formula & space group & system & measured & method & remark & volume [Å³/atom] \\
\hline
NbWMo2 & Cmm2 & -1.5% uniaxial strain along [100] & - & PET-OMat-S (machine-learned potential) & - & 16 \\
AlPbAuAs$_2$ & Pmmm, #47 & - & - & PBE+D3(BJ) & - & 27 \\
NiCoLi$_2$O$_4$ & Imma, #74 & - & - & PBE+U & - & 8 \\
Mn5FeSn2 & Amm2 & +2.4% biaxial strain in the (010) plane & - & PET-OMat-S (machine-learned potential) & - & 14 \\
GeScInTe$_4$ & Cmme, #67 & - & - & PBE & - & 31 \\
Ti$_3$SnS$_8$ & P$\bar{4}$, #81 & - & - & BLYP & doubtful: it relaxed to a cell whose proportions differ from the given one's by over 8% & 32 \\
ZrTi7Si8 & Pmmm & - & - & PET-MAD-S 1.6 (machine-learned potential) & - & 15 \\
VTiO$_4$ & Cmmm, #65 & - & - & PET-OMat-S (machine-learned potential) & - & 11 \\
Co3ZnSi5 & P3m1 & +2.4% biaxial strain in the (0001) plane & - & PBE & - & 14 \\
rhombohedral Sb & R$\bar{3}$m, #166 & biaxial ε$_∥$ = -1.2%, (0001) plane & unstrained Sb (R-3m): volume 30.14 Å³/atom (diffraction) & LDA & - & 29 \\
CsCl-type AlRu & - & biaxial ε$_∥$ = +2.4%, (001) plane & unstrained AlRu (Pm-3m): volume 13.39 Å³/atom (diffraction) & LDA & - & 13 \\
Cu$_5$MgO$_6$ & Cm, #8 & - & - & PBE & - & 12 \\
GeTiO$_3$ & P4mm, #99 & - & - & r2SCAN+rVV10+SOC & - & 12 \\
HfTiO4 & I41/a & - & - & PET-OMat-S (machine-learned potential) & - & 11 \\
CsPbCl2Br & P4/mmm & -3% uniaxial strain along [100] & - & SevenNet-l3i5 (machine-learned potential) & - & 39 \\
Hg$_3$Sb & Pm$\bar{3}$m, #221 & - & - & PET-OMat-S (machine-learned potential) & - & 26 \\